AgCu6In5 in P3m1, no. 156, pressure: 4 GPa by DFT-PBEsol -> average DOS within approximately ±0.4 eV of the Fermi level 0.338 states/eV per atom
ordered W0.5Mo0.5S0.5Se1.5 in Cm, no. 8, biaxially strained by -2.4% in the (100) plane by optB88-vdW (remark: doubtful) -> electron band mass 0.45 mₑ
willemite-II Si3N4 in I-43d, -1.5% biaxial strain in the (001) plane by GFN1-xTB (tight binding) -> volume per atom 10.3 Å^3/atom; vs measured: unstrained Si3N4 (P63/m): volume 10.42 Å³/atom (diffraction)
SrZnSeTe in R3m, no. 160 by DFT-PBE -> volume per atom 28.4 Å^3/atom
Si3GeSn2 in Imm2, no. 44 by GFN1-xTB (tight binding) -> volume per atom 25.5 Å^3/atom
PtGe3Se2Te2 in C2/m, no. 12 by DFT-PBEsol -> volume per atom 21.9 Å^3/atom
diniobium pentoxide in I4/mmm, no. 139 by DFT-PBEsol -> enthalpy of formation -2.62 eV per atom; vs measured: Nb2O5 (phase not stated): formation enthalpy -454 kcal/mol, or -2.81 eV/atom (298 K)
VCr3O6 in R3 by PBE+U -> largest single-site spin moment (m_max) 2.940 Bohr magnetons
KLaTi2O6 in I-42m, no. 121 by vdW-DF-cx (remark: doubtful: it includes the strain energy of another functional's geometry) -> enthalpy of formation -3.34 eV per atom
K2RbBiCl6 in Fm-3m, at 4.5 GPa by DFT-PBEsol -> calculated minimum vertical band gap 3.736 eV
Fe6AgP4 in P-6m2, no. 187 by DFT-PBE -> volume per atom 11.6 Å^3/atom
Cs2MnSe2O6 in R-3m, no. 166 by DFT-r2SCAN -> largest single-site spin moment (m_max) 4.580 Bohr magnetons
HfSSe in P3m1, no. 156, +0.75% uniaxial deformation along [1-100] by rev-vdW-DF2 -> ΔE vs. the undeformed cell 0.527 meV per atom, uniaxial stress σ (positive in tension) 0.970 GPa
NaAs2 in Fd-3m, no. 227 by MS2 (remark: doubtful) -> average DOS within approximately ±0.2 eV of the Fermi level 0.272 states/eV per atom
ordered AlSe0.5S0.5 in R3m, no. 160 by PBE+D3(BJ) -> crystal density 2.986 g/cm^3, average nearest-neighbor distance 2.385 Å, a-axis lattice constant 3.640 Å, average distance from the Al site to its 4 nearest neighbors 2.431 Å
B2NP in P-6m2, no. 187 by r2SCAN+rVV10 (remark: without LO-TO splitting) -> maximum zone-center phonon frequency (no LO-TO splitting) 1368 cm-1